Compound & Space group & Case & Theory & Remark & Result & observed \\
\hline
WFe2Ni & P4/mmm & - & DFT (PBEsol) & without LO-TO splitting & highest zone-center phonon 267 cm-1 & - \\
NbP & I41md & - & r2SCAN meta-GGA & - & bulk modulus 196 GPa & bulk modulus = 207 GPa (synchrotron XRD in a diamond anvil cell) \\
hcp Al & P63/mmc & -1.6% uniaxial strain along [0001] & vdW-DF2 & without LO-TO splitting & highest zone-center phonon 284 cm-1 & - \\
GaFeCo$_{2}$ & P4/mmm & - & r2SCAN meta-GGA & - & density 8.802 g/cm³; mean distance to the nearest neighbour 2.462 Å; lattice constant a 3.985 Å; lattice constant c 2.892 Å; mean distance from the Ga site to its 8 nearest neighbours 2.462 Å & - \\
Al$_{8}$N$_{5}$P$_{3}$ & P3m1 & - & BEEF-vdW & - & density of states within about 0.4 eV of the Fermi level 0.041 states/eV per atom & - \\
Al$_{3}$PSb$_{2}$ & I$\bar{4}$m2 & (110)-plane biaxial strain: -1% & DFT (PBEsol) & - & energy relative to the unstrained cell 1.565 meV/atom; mean in-plane stress, positive in tension -0.947 GPa & - \\
In$_{2}$Ge$_{2}$ScGaS$_{6}$ & C2 & - & TM & - & electron effective mass 0.59 m_e & - \\
Na$_{2}$KN$_{9}$ & C2/m & - & r2SCAN meta-GGA & - & electron effective mass 1.14 m_e & - \\
Zn$_{2}$SrBa$_{3}$P$_{2}$Sb$_{2}$ & Pm & - & HSE06 hybrid DFT & - & electron effective mass 0.54 m_e & - \\
half-Heusler PdTiGe & - & (110)-plane biaxial strain: -1.5% & GLLB-SC & - & calculated band gap 0.7 eV & - \\
Zn$_{2}$IrAg & I$\bar{4}$m2 & - & DFT (PBEsol) & without LO-TO splitting & highest zone-center phonon 200 cm-1 & - \\
L12 SnPt$_{3}$ & - & (001)-plane biaxial strain: +1% & r2SCAN+SOC & - & density of states within about 0.2 eV of the Fermi level 0.322 states/eV per atom; mean Fermi velocity 2.651 10⁵ m/s; energy relative to the unstrained cell 2.310 meV/atom; mean in-plane stress, positive in tension 2.257 GPa & - \\
Al$_{2}$S$_{2}$IBr & Cm & - & HSE06+D3 & - & lattice constant a 14.54 Å; lattice constant b 3.751 Å; lattice constant c 6.975 Å; density 2.998 g/cm³; mean distance to the nearest neighbour 2.310 Å; β of the conventional cell 108.9 ° & - \\
RhNbSi & F$\bar{4}$3m & - & SevenNet-l3i5+D3(BJ) (machine-learned potential) & without LO-TO splitting & highest zone-center phonon 290 cm-1 & - \\
HgCdBeSe$_{3}$ & Cm & - & PBEsol+D3 & - & electron effective mass 0.07 m_e & - \\
γ-CuTi & P4/nmm & (110)-plane biaxial strain: +1.5% & SevenNet-l3i5 (machine-learned potential) & - & lowest optical phonon at the zone centre (negative if imaginary) 144.9 cm⁻¹ & - \\